Computed values

| crystal | space group | system | theory | calculated direct gap Eg,dir [eV] | lab value |
|---|---|---|---|---|---|
| trigonal In2SeS | #164 | - | HSE06@PBE | 1.224 | - |
| GeBi2Te4 | - | 2D form, uniaxial strain of +2% parallel to the shortest primitive vector | PBE | 0.485 | - |
| monoclinic TaAlO4 | #13 | - | HSE06 | 5.468 | - |
| ZnAl2S4 | Fd-3m | +1.6% uniaxial strain along [110], other dimensions held | PBE | 2.317 | - |
| ZnAl2Se4 | - | sheet | HSE06@PBE | 2.322 | - |
| monoclinic HfO2 | - | - | HSE06 | 5.655 | smallest direct gap 5.61 eV (monoclinic, powder, 300 K, diffuse reflectance) |
| wurtzite MgS | #186 | - | HSE06 | 4.552 | - |
| trigonal Mg4SrBaP4 | #164 | - | HSE06@PBE | 2.405 | - |
| beta-PbO | Pbcm | +4.5% shear strain between [001] and [100] | rVV10 | 2.057 | unstrained PbO (P4/nmm): smallest direct gap 2.84 eV (300 K, optical absorption) |
| WSeTe | - | 2D form | HSE06 | 2.006 | - |
| HGaO2 | Pmn21 | on the lattice of HInO2 | WC | 1.547 | HGaO2 (α, orthorhombic, Pnma): optical gap 5.27 eV (direct allowed, sol-gel film on quartz annealed at 300 C, UV-VIS absorption) |
| monoclinic Sn4SSe3 | #6 | - | LDA | 0.693 | Sn4SSe3 (alloy, Pnma): band gap 0.99 eV (77 K) |
| trigonal LuF3 | #164 | - | HSE06@PBE | 10.14 | - |
| defect chalcopyrite CdGa2Se4 | I-4 | +3% biaxial strain in the (001) plane | HSE06 | 2.287 | unstrained CdGa2Se4 (thiogallate, I-4): smallest direct gap 2.32 eV (300 K, allowed transition, optical) |
| Zn2CdGa2GeO8 | Cm | -0.5% uniaxial strain along [010] | WC | 0.630 | - |
| monoclinic SnGeSi4N8 | #6 | under biaxial strain of +1.5% in the (001) plane | HSE06@PBE | 4.122 | - |